Computed values

## Sr₂ZrHfO₆ (space group Fm-3m)
r2SCAN results
crystallographic density Dx: 6.385 g cm⁻³
length of lattice vector a: 8.256 angstrom

## Ga₂PAs (space group P3m1), P3m1 chemical order, 17% hetero-pairs
LDA results
crystallographic density Dx: 4.907 g cm⁻³
mean nearest-neighbour distance: 2.364 angstrom
length of lattice vector a: 3.887 angstrom
lattice parameter c: 19.03 angstrom

## 2H-CuGaO₂
PBE results
crystallographic density Dx: 6.000 g cm⁻³
mean nearest-neighbour distance: 1.910 angstrom
length of lattice vector a: 3.022 angstrom
lattice parameter c: 11.57 angstrom
minimum pair distance r_min around Cu sites: 1.873 angstrom
experiment: CuGaO2 (R-3m): density 6.034 g/cm³ (X-ray)

## YSc₂Al₂P₅ (space group R3m)
PBE results
crystallographic density Dx: 3.470 g cm⁻³
mean nearest-neighbour distance: 2.606 angstrom
length of lattice vector a: 3.743 angstrom
lattice parameter c: 45.86 angstrom
mean bond length between the P site and its 6 nearest neighbours: 2.650 angstrom

## MnPtF₆ (space group R-3)
PBE results
remark: not the ground state
crystallographic density Dx: 5.191 g cm⁻³
mean nearest-neighbour distance: 1.999 angstrom
length of lattice vector a: 5.374 angstrom
lattice parameter c: 13.96 angstrom
mean bond length between the Mn site and its 6 nearest neighbours: 2.047 angstrom
experiment: density 5.64 g/cm³ (LiSbF6 type, powder), a = 5.09, c = 14.23 Å

## LiRhNiBi (space group F-43m)
PBEsol results
crystallographic density Dx: 10.49 g cm⁻³
mean nearest-neighbour distance: 2.687 angstrom
length of lattice vector a: 6.206 angstrom
mean bond length between the Ni site and its 8 nearest neighbours: 2.687 angstrom

## MoRe (space group R-3m)
PBE results
crystallographic density Dx: 15.20 g cm⁻³
mean nearest-neighbour distance: 2.790 angstrom
length of lattice vector a: 2.790 angstrom
lattice parameter c: 13.72 angstrom
minimum pair distance r_min around Mo sites: 2.790 angstrom

## BaSrZr₂O₆ (space group Amm2), starting from the monoclinic Cm structure
PBE results
crystallographic density Dx: 5.615 g cm⁻³
mean nearest-neighbour distance: 2.238 angstrom
length of lattice vector a: 8.406 angstrom
unit-cell parameter b: 5.946 angstrom
lattice parameter c: 5.957 angstrom
minimum pair distance r_min around Zr sites: 2.075 angstrom

## Ge₂Bi₂S₅ (space group Cm)
r2SCAN results
crystallographic density Dx: 5.250 g cm⁻³
mean nearest-neighbour distance: 2.511 angstrom
length of lattice vector a: 12.50 angstrom
unit-cell parameter b: 5.556 angstrom
lattice parameter c: 8.720 angstrom
lattice angle β of the conventional cell: 130.9 deg

## MnCuHg₂ (space group P4/mmm)
PBE results
crystallographic density Dx: 12.24 g cm⁻³
mean nearest-neighbour distance: 2.827 angstrom
length of lattice vector a: 3.157 angstrom
lattice parameter c: 7.073 angstrom
mean bond length between the Hg site and its 12 nearest neighbours: 2.951 angstrom

## cubic ReO3 (space group Pm-3m), +1% biaxial strain in the (110) plane
PBEsol results
crystallographic density Dx: 7.187 g cm⁻³
mean nearest-neighbour distance: 1.890 angstrom
minimum first-shell distance around O: 1.886 angstrom
longest O bond length in the first coordination shell: 1.903 angstrom
strain perpendicular to the (110) plane: -0.813 %
experiment: unstrained ReO3 (Pm-3m): density 7.43 g/cm³

## NaLaTi2S6 (space group Amm2)
PBE results
crystallographic density Dx: 3.402 g cm⁻³
mean nearest-neighbour distance: 2.427 angstrom
length of lattice vector a: 9.400 angstrom
unit-cell parameter b: 6.715 angstrom
lattice parameter c: 6.959 angstrom
mean bond length between the S site and its 2 nearest neighbours: 2.420 angstrom

## MoGeSi (space group P4mm)
PBEsol results
crystallographic density Dx: 7.745 g cm⁻³
mean nearest-neighbour distance: 2.611 angstrom
length of lattice vector a: 3.244 angstrom
lattice parameter c: 16.02 angstrom
mean bond length between the Mo site and its 10 nearest neighbours: 2.652 angstrom

## MnFeB2 (space group Pmc21)
PBEsol results
crystallographic density Dx: 6.873 g cm⁻³
mean nearest-neighbour distance: 1.966 angstrom
length of lattice vector a: 2.952 angstrom
unit-cell parameter b: 4.034 angstrom
lattice parameter c: 5.373 angstrom
mean bond length between the Mn site and its 7 nearest neighbours: 2.146 angstrom

## InGa₂P₃ (space group P3m1)
PBEsol results
crystallographic density Dx: 4.406 g cm⁻³
mean nearest-neighbour distance: 2.380 angstrom
length of lattice vector a: 3.945 angstrom
lattice parameter c: 9.708 angstrom
mean bond length between the P site and its 4 nearest neighbours: 2.421 angstrom

## TiCoSi (space group Pnma)
LDA results
crystallographic density Dx: 6.034 g cm⁻³
mean nearest-neighbour distance: 2.353 angstrom
length of lattice vector a: 6.019 angstrom
unit-cell parameter b: 3.651 angstrom
lattice parameter c: 6.757 angstrom
mean bond length between the Ti site and its 16 nearest neighbours: 2.822 angstrom
experiment: a = 6.1 Å (powder, Guinier X-ray diffraction, on the paper's own axes)